1. CuAu-type CGSe: DFT (LDA) V/N 21 Å³ per atom [lab value: CuGaSe2 (I-42d): volume = 21.76 Å³/atom (293 K, diffraction)]